Computed values

According to PBE, aluminum arsenate [I-4] (biaxially strained by -0.8% in the (001) plane) has a mean atomic volume of 16 Å³ per atom. In the lab, unstrained AlAsO4 (P3121) shows a volume of 13.68 Å³/atom (diffraction).